Calculated properties

- CsCl-type AlRh: DFT-LDA D(E) averaged from about 0.2 eV below to about 0.2 eV above EF 0.258 states/eV per atom, Fermi velocity averaged over the Fermi surface 5.852 10⁵ m/s, shear modulus (VRH average) 103.5 GPa, VRH-averaged elastic modulus E 269.5 GPa, elastic stiffness c11 332.1 GPa, elastic stiffness c12 173.4 GPa
- Pd2Si2Y (space group I4/mmm): DFT (PBEsol) product of resistivity and electron mean free path along the c direction 7.502 10⁻¹⁶ Ω m²
- ordered Sc0.5Al0.5N (space group P-4m2), biaxially strained by +1.5% in the (100) plane, cell otherwise fixed: DFT (PBEsol) hole eff. mass (directional harmonic avg.) 1.904 m₀, strain-induced change in total energy 6.541 meV atom⁻¹, direction-averaged in-plane stress σip (positive for tension) 5.737 GPa
- CuPdSn2 (space group P-3m1): DFT (PBEsol) elastic stiffness c13 80.88 GPa, elastic stiffness c33 170.3 GPa, elastic stiffness c44 63.32 GPa, intraband plasma frequency ωp (isotropic average) 7.301 eV, ab-plane unscreened plasma frequency 7.794 eV, unscreened plasma frequency along c 6.199 eV
- C2TaTi (space group P4/nmm), 2:2 superlattice: DFT (PBE) D(E) averaged from about 0.4 eV below to about 0.4 eV above EF 0.264 states/eV per atom
- ZB InP, uniaxially strained by +1.2% along [111]: mBJ conduction-band effective mass 0.12 m₀ [measured: unstrained InP (F-43m): electron mass = 0.077 m_e (conductivity)]
- face-centered cubic Ti: DFT (PBEsol) K0 115 GPa [measured: Ti (α (hcp), P63/mmc): bulk modulus = 107.3 GPa (298 K, derived from measured elastic constants)]
- Ni2SnTi (space group Fm-3m): DFT (r2SCAN) cell volume per atom 14 A^3/atom [measured: volume = 14.11 Å³/atom (diffraction)]
- Ag4Sc (space group I4/m): DFT (r2SCAN) calculated band gap Eg 0.0 eV
- BaZn (space group Pm-3m), using the BaHg cell parameters: DFT-LDA D(E) averaged from about 0.2 eV below to about 0.2 eV above EF 0.759 states/eV per atom, Fermi velocity averaged over the Fermi surface 6.204 10⁵ m/s
- MgTe (space group F-43m): GW (G₀W₀@PBEsol) calculated band gap Eg 3.7 eV [measured: band gap = 3.67 eV (2 K)]
- Co2GaNb (space group P4/mmm): MACE-MPA-0 (machine-learned potential) elastic stiffness c44 82.33 GPa, Hill-averaged Poisson ratio 0.331, polycrystalline P-wave velocity 5.572 km s⁻¹, speed of sound (shear waves, polycrystal) 2.800 km s⁻¹, Debye temperature from elastic constants 396.1 K